V₂Nb₃Ta₃N₈ (P3m1), -1.6% isotropic strain within the (0001) plane by DFT (PBEsol) => density of states within about 0.4 eV of the Fermi energy 0.118 states/eV per atom, total energy per atom referenced to zero strain 13.42 meV atom⁻¹, average of the two in-plane principal stresses (tension taken as positive) -13.32 GPa
Ti₂WHfO₈ (Cmm2) by PBEsol+U => density of states within about 0.4 eV of the Fermi energy 0.248 states/eV per atom, spin polarisation in the vicinity of the Fermi level 39.14 %, maximum local spin moment 0.691 Bohr magnetons
Ge4S5Se2Te (Cm) by rSCAN => density of states within about 0.4 eV of the Fermi energy 0.245 states/eV per atom
Sn₆Mn₆Sc (P6/mmm) by DFT (PBE) => density of states within about 0.4 eV of the Fermi energy 0.571 states/eV per atom, spin polarisation in the vicinity of the Fermi level -15.50 %, maximum local spin moment 2.330 Bohr magnetons; vs experimental value: ordered moment = 2.19 μB (for Mn, 2 K, neutron diffraction)
RhCo (Imma) by DFT (PBE) => density of states within about 0.4 eV of the Fermi energy 1.437 states/eV per atom, spin polarisation in the vicinity of the Fermi level -17.95 %, maximum local spin moment 1.751 Bohr magnetons
ScBP₂ (Amm2) by WC => density of states within about 0.4 eV of the Fermi energy 0.220 states/eV per atom
TiZrH₂ (Pm), +0.75% isotropic strain within the (001) plane by DFT (PBEsol) => density of states within about 0.4 eV of the Fermi energy 0.646 states/eV per atom
Ga₇Sb₆As (R3m) by MS2 => density of states within about 0.4 eV of the Fermi energy 0.036 states/eV per atom
InAu (P3m1), -1% isotropic strain within the (0001) plane by PBE+D3 => density of states within about 0.4 eV of the Fermi energy 0.339 states/eV per atom
Na₂PF (P3), ε_[0001] = +0.75%, uniaxial by AM05 => density of states within about 0.4 eV of the Fermi energy 0.390 states/eV per atom
Mn3PtTe4 (C2/m), no spin by DFT-LDA => density of states within about 0.4 eV of the Fermi energy 1.115 states/eV per atom, energy difference ΔE with respect to the ferromagnetically initialised state 254.8 meV per Mn atom
WMo2VSe8 (Pmm2), on the lattice of WMo2VS8 by rev-vdW-DF2 (remark: doubtful) => density of states within about 0.4 eV of the Fermi energy 0.286 states/eV per atom
Ti₃ZrSi₈ (Amm2), ε_[100] = +0.75%, uniaxial by DFT (r2SCAN) (remark: doubtful: the average over energy may be far from the value at the Fermi level itself, and can even change the other way) => density of states within about 0.4 eV of the Fermi energy 0.262 states/eV per atom
HfVO4 (P-421m), +2% biaxial strain in the (001) plane by DFT (PBEsol) => density of states within about 0.4 eV of the Fermi energy 0.371 states/eV per atom, spin polarisation in the vicinity of the Fermi level 95.70 %, maximum local spin moment 0.982 Bohr magnetons, total energy per atom referenced to zero strain 10.10 meV atom⁻¹, average of the two in-plane principal stresses (tension taken as positive) 7.279 GPa
TaWMo2Se8 (P-6m2), -1% biaxial strain in the (11-20) plane by DFT-LDA => density of states within about 0.4 eV of the Fermi energy 0.203 states/eV per atom
Co3Ni2Si10 (C2/m), -2% uniaxial strain along [001] by DFT-LDA => density of states within about 0.4 eV of the Fermi energy 0.211 states/eV per atom
CuYLaO₄ (Aem2), -1.2% isotropic strain within the (010) plane by DFT (PBE) => density of states within about 0.4 eV of the Fermi energy 0.167 states/eV per atom, total energy per atom referenced to zero strain 2.922 meV atom⁻¹, average of the two in-plane principal stresses (tension taken as positive) -2.723 GPa
W₃Ta₂Ge₂Si₈ (Fmm2), +3% biaxial strain in (001), no Poisson relaxation by optB88-vdW => density of states within about 0.4 eV of the Fermi energy 0.269 states/eV per atom
K10N3Cl (P-6m2) by DFT (PBEsol) => density of states within about 0.4 eV of the Fermi energy 0.500 states/eV per atom
Co₂₁Fe₂B₆ (Fm3̄m) by rSCAN => density of states within about 0.4 eV of the Fermi energy 0.923 states/eV per atom, spin polarisation in the vicinity of the Fermi level -60.03 %, maximum local spin moment 3.096 Bohr magnetons
GeSi₉C₄ (Cm), +1.5% isotropic strain within the (100) plane by optB88-vdW => density of states within about 0.4 eV of the Fermi energy 0.068 states/eV per atom
VW₃S₈ (Pmm2), ε_[100] = +1.6%, uniaxial by DFT (PBE) => density of states within about 0.4 eV of the Fermi energy 0.234 states/eV per atom
CoMnSc₁₂Te₄ (P6̄2m), external pressure of 8 GPa by AM05 => density of states within about 0.4 eV of the Fermi energy 0.947 states/eV per atom
Fe₃SSe₂ (P3̄m1) by DFT (PBE) => density of states within about 0.4 eV of the Fermi energy 1.095 states/eV per atom, spin polarisation in the vicinity of the Fermi level -47.50 %, maximum local spin moment 2.945 Bohr magnetons, energy relative to the ordered P6̄m2 structure -1.197 meV atom⁻¹